Computed values

Crystal & Space group & Case & experiment & Theory & Remark & Result \\
\hline
PtSnTa2Se8 & P3m1 & neutral Se vacancy (site 7 of 8), 36-atom cell, from the pure elements & - & rev-vdW-DF2 & - & E_f 2.6 eV \\
scheelite-type ScVO4 & I41/a & Re substituting for V, 1 in 8 & undoped ScVO4 (I41/amd): optical gap 3.49 eV (77 K, lowest band of the luminescence excitation spectrum) & B3LYP & - & computed largest eigenvalue gap in the neighborhood of the Fermi level 1.806 eV; computed E_LUMO − E_HOMO 1.642 eV; total spin magnetic moment of the cell 2 Bohr magnetons; maximum site-projected spin moment 0.931 Bohr magnetons \\
PdPt₃S₈ & R3̄m, no. 166 & two-dimensional structure, number of layers: 1 & - & HSE06+D3 & - & electron affinity 4.9 eV \\
copper stannate (CuSnO₃) & Pmma, no. 51 & - & - & r²SCAN+rVV10 & doubtful: it includes the strain energy of another functional's geometry & ΔH_f -1.3 eV atom⁻¹ \\
(100)-oriented Ga₂Zn₃Ag₂ surface & C2/m, no. 12 & t_film = 8.6 Å & - & LDA & doubtful & average DOS within approximately ±0.2 eV of the Fermi level 0.322 states/eV per atom \\
(100)-oriented SnLaMg surface & P4/nmm, no. 129 & t_film = 4.6 Å & - & GGA-PBEsol & - & workfunction 3.3 eV \\
Na₂KAsI₆ & R3, no. 146 & V(K)⁰ center, 40 atoms/cell & - & vdW-DF-cx & doubtful: the moment doesn't fit the electron count, so bands are partly filled on this k-mesh & total spin magnetic moment of the cell 0.859 Bohr magnetons; maximum site-projected spin moment 0.095 Bohr magnetons \\
La₂Se₂HF & P6̄m2, no. 187 & - & - & HSE06 & - & computed largest eigenvalue gap in the neighborhood of the Fermi level 2.670 eV; computed E_LUMO − E_HOMO 2.670 eV \\
Cu2CdGeSSe3 & Cm & (010) surface, 12.0 Å film & - & HSE06 & - & electron affinity 4.4 eV \\
calcium selenate (CaSeO₄) & Cmce, no. 64 & vanadium substitutional on selenium, 1 in every 4 substituted & - & GGA-PBEsol & - & total spin magnetic moment of the cell 1 Bohr magnetons; maximum site-projected spin moment 0.201 Bohr magnetons \\
Rh₇Sc₄Ge₆ & Im3̄m, no. 229 & Ga(Ge) center, 1 in every 12 substituted & - & HSE06 & - & substitutional energy 0.4 eV \\
Ni₃CdCs₄F₁₂ & R3̄m, no. 166 & V(Cs)⁰ center (site 2 of 2), 40 atoms/cell & - & r²SCAN & - & average outward displacement of the defect's nearest neighbors 0.019 angstrom; maximum displacement of a host atom from its unrelaxed position 0.192 angstrom \\
Au₄Er & I4/m, no. 87 & - & - & r²SCAN & - & V/N 19 Å3/atom \\
Nb₃TiC₂N₂ & I4/mmm, no. 139 & - & - & optB88-vdW & doubtful: it includes the strain energy of another functional's geometry & ΔH_f -1.2 eV atom⁻¹ \\
ordered GaP₀.₂₅As₀.₅Sb₀.₂₅ & I4̄, no. 82 & - & - & r²SCAN & - & ΔH_f -0.4 eV atom⁻¹ \\
WMoSe2Te2 & Pmm2 & neutral Se-on-Te antisite (next to 3 W), 24-atom cell, from the pure elements & - & SOGGA & doubtful: it includes the strain energy of another functional's geometry & E_f -0.6 eV \\
WO2 & Fm-3m & (110) surface, 5.2 Å film & - & r²SCAN+rVV10 & - & average DOS within approximately ±0.2 eV of the Fermi level 0.985 states/eV per atom \\
In₄Ag₂RhBa & R3̄m, no. 166 & - & - & GGA-PBEsol & - & bulk modulus K 60 GPa \\
ordered Mg₀.₅Cd₀.₅Pt₂Ga & Cmmm, no. 65 & - & - & HSE06 & - & computed bandgap 0.0 eV \\
InPt₆Sc & P4/mmm, no. 123 & Cd(In) center, 1 in every 4 substituted & - & r²SCAN & - & average DOS within approximately ±0.4 eV of the Fermi level 0.621 states/eV per atom \\
Ta2MoAlN2 & P21/m & neutral Al-on-Ta antisite (site 2 of 2), 24-atom cell, from the pure elements & - & GGA-PBEsol & - & E_f 0.2 eV \\
(001)-oriented Ga₂Pt₄Ca₃ surface & C2/m, no. 12 & t_film = 16.9 Å & - & vdW-DF-cx & doubtful: it includes the strain energy of another functional's geometry & surface formation energy 1.3 J/m² \\
MgScCu2 & Fm-3m & - & - & r²SCAN & - & average DOS within approximately ±0.4 eV of the Fermi level 0.592 states/eV per atom \\
C11b Cr2Al & I4/mmm & Si substituting for Cr, 1 in 18 & - & SCAN+rVV10 & - & average DOS within approximately ±0.4 eV of the Fermi level 0.696 states/eV per atom \\
ZrS₂Br₂ & - & two-dimensional structure & - & r²SCAN-L & - & VBM depth below vacuum 6.3 eV \\
Ca3SnSe4 & P4/mmm & (110) surface, 11.8 Å film & - & SCAN+rVV10 & doubtful: it includes the strain energy of another functional's geometry & surface formation energy 0.5 J/m² \\
(112̄0)-oriented BiK₂Rb surface & P6̄m2, no. 187 & t_film = 6.2 Å & - & r²SCAN & - & VBM depth below vacuum 2.0 eV \\
Ti6Ru5Ir & Immm & (001) surface, 19.4 Å film & - & HISS & - & workfunction 4.6 eV \\
(112̄0)-oriented ScYCSe surface & P6₃mc, no. 186 & t_film = 9.0 Å & - & GGA-PBEsol & - & electron affinity 3.7 eV \\
Mg2CoAs2O8 & P-1 & - & - & GGA-PBEsol & - & magnetic moment per atom 0.2 Bohr magnetons per atom \\
Cu₄Sr₂GeAs₃ & P4̄m2, no. 115 & V(As)⁰ center (5-fold site), vs. pure elements, 30 atoms/cell & - & r²SCAN+SOC & doubtful: it includes the strain energy of another functional's geometry & E_f 3.0 eV \\
PdZrBa₂O₆ & Fm3̄m, no. 225 & V(O)⁰ center, vs. pure elements, 40 atoms/cell & - & SevenNet-l3i5 (machine-learned potential) & - & E_f 2.2 eV \\